First-principles data

crystal & symmetry & case & theory & remark & result & expt. \\
\hline
Pb2Ti4O9F2 & C2/m & neutral F vacancy, 34-atom cell & OFR2 & - & computed widest gap near the Fermi level 2.668 eV; computed gap between filled and empty levels 0.000 eV & undoped Pb2Ti4O9F2 (C2/m): optical gap 3.0 eV (at an unstated temperature, by diffuse reflectance spectroscopy) \\
BaRu$_{2}$Ge$_{2}$ (010) surface & Fddd & 13.1-Å-thick slab & GAM & - & work function 3.7 eV & - \\
Al$_{4}$NP$_{2}$As & Pmm2 & neutral $\mathrm{V_{N}}$ center, 32-atom supercell, elemental reference states & SCAN & doubtful: it includes the strain energy of another functional's geometry & formation energy 3.6 eV & - \\
iron trigallide (FeGa$_{3}$) & P4$_{2}$/mnm & $\mathrm{Pt_{Ga}}$ center (3-fold site), dopant: Pt, 8.33% & CAM-B3LYP & - & computed gap between filled and empty levels 0.000 eV; net spin moment of the cell 3 μB; largest spin moment on one atom 1.444 μB & - \\